Calculated properties

| crystal | symmetry | case | method | remark | result | observed |
|---|---|---|---|---|---|---|
| Cu1 Si1 Sn2 Sr1 | I4mm | lattice fixed to that of SrPtSn2Si | r2SCAN | - | density of states within about 0.2 eV of the Fermi level 0.198 states/eV per atom | - |
| PbO2 | C2/m | at 3 GPa | r²SCAN+SOC | doubtful: the gap is so narrow that the bands may be crossed or inverted | theoretical smallest direct gap 0.128 eV | - |
| S1 Se2 Y2 | Immm | - | MVS | - | mean electron effective mass 0.47 m_e | - |
| Ba1 Lu4 O8 Pb1 | Amm2 | (001)-plane biaxial strain: +3% | r2SCAN | - | volume 15 Å³/atom | - |
| Cd7 S5 Se1 Te1 | R3m | - | MACE-MPA-0 (machine-learned potential) | - | lowest optical phonon at the zone centre (negative if imaginary) 26.73 cm⁻¹ | - |
| Fe1 Ni2 Te4 | C2/m | (001)-plane biaxial strain: +3% | CHGNet 0.3.0 (machine-learned potential) | - | lowest optical phonon at the zone centre (negative if imaginary) 36.94 cm⁻¹ | - |
| Ac1 Lu1 O3 | Cm | - | r2SCAN | doubtful: the cell's symmetry or starting geometry may have kept it from a lower structure | static dielectric constant 20 | - |
| Nb1 O2 Sr1 | R-3m | - | vdW-DF-C09 | - | volume 13 Å³/atom | - |
| Co3Ge | I4/mmm | - | WC | - | density of states within about 0.2 eV of the Fermi level 1.290 states/eV per atom; mean Fermi velocity 2.094 10⁵ m/s; spin polarisation near the Fermi level -55.84 %; largest spin moment on one atom 1.336 μB | - |
| ordered PbSi0.25Ge0.75 | R3m | - | r2SCAN | without LO-TO splitting | highest zone-center phonon frequency 377 cm-1 | - |
| Ag2 In1 Ti1 | F-43m | lattice fixed to that of ZrAg2In | PBEsol+DMFT | - | theoretical band gap 0.0 eV | - |
| HOF | P212121 | at 3 GPa | HSE06+D3 | - | lattice constant a 3.907 Å; lattice constant b 4.703 Å; lattice constant c 5.577 Å; density 2.334 g/cm³; mean distance to the nearest neighbour 1.134 Å; shortest distance from O to its first shell of neighbours 0.993 Å | - |
| 1T-TiS2 | - | under +3.38% shear between [11-20] and [1-100] | r²SCAN+D3(BJ) | without LO-TO splitting | highest zone-center phonon frequency 380 cm-1 | - |
| Fe1 V2 | Fmmm | - | r2SCAN | doubtful | density 6.974 g/cm³; mean distance to the nearest neighbour 2.495 Å; lattice constant a 2.963 Å; lattice constant b 4.144 Å; lattice constant c 12.23 Å; mean distance from the Fe site to its 12 nearest neighbours 2.642 Å | - |
| MgHgSn2As4 | I-4 | - | HSE06 | - | volume 28 Å³/atom | - |
| CuAu-ordered Ga0.5Al0.5N | P-4m2 | under +2.25% shear between [100] and [001] | PBEsol on HSE06 bands + spin-orbit coupling | - | electron mobility at 300 K (mean over directions) 1092 cm²/(V s); hole mobility at 300 K (mean over directions) 64.03 cm²/(V s) | Ga0.5Al0.5N (alloy, P63mc): electron mobility = 33.6 cm²/(V s) (film, doped, 1.4e+18 carriers per cm³, 295 K, Hall mobility, van der Pauw Hall effect); Ga0.5Al0.5N (alloy, wurtzite, P63mc): hole mobility = 2.7 cm²/(V s) (film, 2.2e+17 carriers per cm³, p-type, Mg-doped, on AlN/sapphire template) |